Calculated properties

the yttrium gallium aluminum nitride YGaAl<sub>6</sub>N<sub>8</sub> (space group C2/m, no. 12) was studied in PBEsol, where its atomic volume equals 9.4 Å^3/atom. Within PBE, GaAlNP (space group Pmm2, no. 25) ((001)-plane biaxial strain: -1%) is found to have an atomic volume of 15.6 Å^3/atom. Experiment gives AlN (P63mc) a volume of 10.43 Å³/atom (diffraction). AlN (space group Fm-3m) was studied in PET-OMAD-S (machine-learned potential), where its atomic volume equals 8.3 Å^3/atom. the tantalum niobium vanadium nitride TaNbVN<sub>3</sub> (space group P-6, no. 174) ((11-20)-plane biaxial strain: +2%) was studied in PBEsol, where its atomic volume equals 10.8 Å^3/atom. Within PBEsol, Ba<sub>2</sub>Mn<sub>3</sub>As<sub>2</sub>O<sub>2</sub> (space group I-4m2, no. 119) (ε_[110] = -3%, uniaxial) is found to have an atomic volume of 17.9 Å^3/atom. the Ni-Cu compound NiCu<sub>3</sub> (space group Cmmm, no. 65) (at 3 GPa) was studied in PBEsol, where its atomic volume equals 11.0 Å^3/atom. Li<sub>2</sub>Cd<sub>2</sub>NAs (space group R3m, no. 160) was studied in PBEsol, where its atomic volume equals 16.2 Å^3/atom. Within LDA, the mercury tin sulfide HgSnS<sub>3</sub> (space group R-3, no. 148) is found to have an atomic volume of 21.8 Å^3/atom. Fe6CuSn4 (space group R-3m) (at 10 GPa) was studied in PET-OMat-S (machine-learned potential), where its atomic volume equals 14.5 Å^3/atom. Measurements on RbBr (Fm-3m) find a volume of 40.65 Å³/atom (diffraction). B1 rubidium bromide was studied in PBEsol, where its atomic volume equals 40.1 Å^3/atom. hafnium(IV) sulfide (space group P2<sub>1</sub>/c, no. 14) was studied in r2SCAN, where its atomic volume equals 20.2 Å^3/atom. Li3PS4 (space group I-42m) (at 2.5 GPa) was studied in PBEsol, where its atomic volume equals 18.0 Å^3/atom. IrCoAl2 (space group P21) was studied in PBE, where its atomic volume equals 13.4 Å^3/atom. Within LDA, zirconium(IV) telluride (space group P-3m1, no. 164) ((0001)-plane biaxial strain: +1%) is found to have an atomic volume of 28.6 Å^3/atom. In the lab, ZrTiSe4 (P2/m) shows a volume of 23.13 Å³/atom (diffraction). the zirconium titanium selenide ZrTiSe<sub>4</sub> (space group P2<sub>1</sub>/m, no. 11) was studied in PBE, where its atomic volume equals 22.4 Å^3/atom. Within PET-OMAD-S (machine-learned potential), TaCuS2 (space group P63mc) (-1.5% biaxial strain in the (0001) plane) is found to have an atomic volume of 15.5 Å^3/atom. the barium hafnium tantalum oxide Ba<sub>2</sub>HfTaO<sub>6</sub> (space group P4/mmm, no. 123) was studied in PBE, where its atomic volume equals 14.4 Å^3/atom. Measurements on Ag (P63/mmc) find a volume of 18.04 Å³/atom (diffraction). Within PBE, 4H hexagonal metallic silver is found to have an atomic volume of 17.8 Å^3/atom. the tungsten molybdenum chromium nitride WMo<sub>2</sub>CrN<sub>4</sub> (space group P3m1, no. 156) (ε_[0001] = -1.5%, uniaxial) was studied in PET-OMat-S (machine-learned potential), where its atomic volume equals 9.6 Å^3/atom. the magnesium cadmium zinc oxide Mg<sub>3</sub>CdZn<sub>4</sub>O<sub>8</sub> (space group Pm, no. 6) ((001)-plane biaxial strain: -1.5%) was studied in MACE-MPA-0+D3(BJ) (machine-learned potential), where its atomic volume equals 12.3 Å^3/atom. the tungsten manganese silicide W<sub>2</sub>Mn<sub>3</sub>Si (space group P6<sub>3</sub>/mmc, no. 194) was studied in MACE-MPA-0 (machine-learned potential), where its atomic volume equals 12.4 Å^3/atom. Experiment gives Fe (Im-3m) a volume of 11.78 Å³/atom (298 K, diffraction). Within optB88-vdW, alpha-elemental iron is found to have an atomic volume of 11.3 Å^3/atom. Within PET-MAD-S 1.6 (machine-learned potential), the hafnium titanium vanadium nitride HfTiVN<sub>3</sub> (space group P3m1, no. 156) (at 16 GPa) is found to have an atomic volume of 9.4 Å^3/atom. Within PBE+D4, cubic perovskite caesium cadmium fluoride (space group Pm-3m, no. 221) is found to have an atomic volume of 18.8 Å^3/atom. the sodium titanium nickel oxide NaTi<sub>4</sub>Ni<sub>3</sub>O<sub>12</sub> (space group Im-3, no. 204) was studied in PBE+U, where its atomic volume equals 10.4 Å^3/atom. the Zr-Ni-Zn compound ZrNi<sub>4</sub>Zn (space group F-43m, no. 216) was studied in LDA, where its atomic volume equals 12.1 Å^3/atom. Experimentally, TmCd (Pm-3m) has a volume of 24.21 Å³/atom (diffraction). CsCl-type TmCd (space group Pm-3m, no. 221) was studied in r2SCAN, where its atomic volume equals 25.9 Å^3/atom. Ge3P4 (space group P31c) was studied in LDA, where its atomic volume equals 20.7 Å^3/atom. Within PBEsol, the tungsten molybdenum nitride WMo<sub>3</sub>N<sub>4</sub> (space group P-3m1, no. 164) ((0001)-plane biaxial strain: -1%) is found to have an atomic volume of 9.8 Å^3/atom. Within GFN1-xTB (tight binding), the indium gallium aluminum nitride In<sub>3</sub>Ga<sub>2</sub>AlN<sub>6</sub> (space group P3m1, no. 156) (ε_[0001] = +1%, uniaxial) is found to have an atomic volume of 15.0 Å^3/atom. strontium hafnium oxide (space group Imma, no. 74) ((001)-plane biaxial strain: -3%) was studied in PET-MAD-S 1.6 (machine-learned potential), where its atomic volume equals 13.1 Å^3/atom. AgCu2Sn (space group R3m) (at 8 GPa) was studied in r2SCAN, where its atomic volume equals 14.8 Å^3/atom.